At the DFT-r2SCAN level, a (100)-oriented Zr$_6$O$_{11}$ surface (Pmm2) (terminated by Zr$_3$O$_5$ over Zr$_3$O$_6$, from the bulk band edges) shows an electron affinity of 2.57 eV.
According to DFT-HSE06, a (130)-oriented Bi$_3$AsS$_6$ surface (Cmc2$_1$) (terminated by 2 S over Bi, from the bulk band edges) has an electron affinity of 3.73 eV.
At the DFT-HSE06 level, a (001)-oriented VMnSbO$_6$ surface (Pbcn) (terminated by O over O and O, from the bulk band edges) shows an electron affinity of 4.74 eV.
At the DFT-r2SCAN level, a (001) slab of CaCO$_3$ (calcium carbonate) (P$\bar{1}$) (terminated by O over CaC, from the bulk band edges) shows an electron affinity of 1.40 eV.
According to DFT-r2SCAN, a (100)-oriented half-Heusler PtScSb surface (terminated by Pt over ScSb, from the bulk band edges) has an electron affinity of 3.51 eV.
According to r2SCAN+rVV10, the (110) surface of K3SbSe3 (P213) (ending in K over Se and 2 Se, from the bulk band edges) has an electron affinity of 0.94 eV.
According to r2SCAN+rVV10, a (110)-oriented BeCd$_3$Se$_4$ surface (P$\bar{4}$3m) (terminated by CdBeSe$_2$ over Se, from the bulk band edges) has an electron affinity of 4.52 eV.
At the DFT-HSE06 level, the (10-10) surface of BaSn3O4 (P-62c) (ending in Sn over BaO, from the bulk band edges) shows an electron affinity of 2.24 eV.
At the r2SCAN+U level, the (001) surface of Ca3Mn2Si3O12 (I41/a) (ending in half a plane of CaSi over O, from the bulk band edges) shows an electron affinity of 4.59 eV.
At the DFT-r2SCAN level, a (100)-oriented Ir$_4$Ge$_5$ surface (P$\bar{4}$c2) (terminated by Ge over Ge and Ge, from the bulk band edges) shows an electron affinity of 4.43 eV.
At the DFT-HSE06 level, a (210) slab of RbBF$_4$ (rubidium tetrafluoroborate) (Pnma) (terminated by F over F and RbBF$_2$, from the bulk band edges) shows an electron affinity of 0.39 eV.
According to DFT-HSE06, a (0001)-oriented YRbS$_2$ surface (R$\bar{3}$m) (terminated by a half layer of Rb over S, from the bulk band edges) has an electron affinity of -1.04 eV.
At the DFT-HSE06 level, a (011)-oriented α-tin selenide surface (Pnma) (terminated by Se over Sn, from the bulk band edges) shows an electron affinity of 4.01 eV. Experimentally, SnSe (orthorhombic (GeS-type, Pnma)) has an electron affinity of 4.03 eV ((100) face, photoemission plus optical absorption).
According to DFT-HSE06, the (101) surface of CuGaAl4Se8 (P-42m) (ending in 2 Se over 2 Al, from the bulk band edges) has an electron affinity of 4.08 eV.
According to r2SCAN+rVV10, the (011) surface of BaTeSe3 (Pnma) (ending in half a plane of Te over Se, from the bulk band edges) has an electron affinity of 3.97 eV.
According to DFT-HSE06, a (100)-oriented MoEuO$_4$F surface (P2$_1$/c) (terminated by O over a half layer of O, Mo, O and O, from the bulk band edges) has an electron affinity of 6.66 eV.